DFT results

Zr5Ga (Cmmm)
functional: DFT-HSE06
calculated energy band gap: 0.0 eV

IrCsTe2 (R-3m), +0.75% [0001] uniaxial strain
functional: DFT-r2SCAN
calculated energy band gap: 1.1 eV

RhIr2V (P4/mmm), +2% equibiaxial strain in (110), other strain components zero
functional: DFT (LDA)
calculated energy band gap: 0.0 eV

ordered Na0.5Li0.5AuF4 (C2/m), +2.4% equibiaxial strain in (001)
functional: DFT-HSE06
calculated energy band gap: 4.6 eV

MgSe (I-4m2)
functional: DFT-HSE06
calculated energy band gap: 3.6 eV
observed: MgSe (zincblende, F-43m): band gap = 4.0 eV

Zn2Ir4TaHf (P4/mmm)
functional: DFT-HSE06
calculated energy band gap: 0.0 eV

NaScTe2 (P-421m), fixed ScAgTe2 cell
functional: DFT-HSE06
calculated energy band gap: 1.3 eV
observed: unstrained NaScTe2 (R-3m): band gap = 1.2 eV (powder, optical absorption)

PtFrH (Cmcm)
functional: DFT-HSE06
calculated energy band gap: 1.4 eV